Compound & Symmetry & Theory & Result & lab value \\
\hline
BaHgGe & P-6m2 & DFT-r2SCAN & net spin moment 0.00 μB/atom & - \\
Zr$_2$N$_2$Se & P-3m1 & HSE06+D3 & net spin moment 0.00 μB/atom & - \\
diantimony trioxide & P2$_1$/c & r2SCAN+rVV10 & V/N 17.0 Å^3/atom & Sb2O3 (Fd-3m): volume 17.17 Å³/atom (diffraction) \\
PbGe$_3$Se$_4$ & R3m & vdW-DF3-opt2 & V/N 24.4 Å^3/atom & - \\
BaZn & Pm-3m & DFT-r2SCAN & plasma energy (minimum over polarisation directions) 4.95 eV; fraction of incident solar radiation absorbed by a flat surface 35 %; −ε′/ε″ (555 nm) 0.51; R(555 nm) 59 %; visible light transmission (VLT) at 10 nm film thickness 32 %; difference in %R between polarizations (λ = 555 nm) 0 points & - \\
BeGa$_2$Se$_4$ & I-4 & DFT-r2SCAN & heat of formation -0.78 eV atom⁻¹ & - \\
Li$_4$C$_2$H$_3$ & P-6m2 & DFT-r2SCAN & heat of formation -0.22 eV atom⁻¹ & - \\
SrGa$_2$GeO$_6$ & C2/m & DFT-r2SCAN & heat of formation -2.26 eV atom⁻¹ & - \\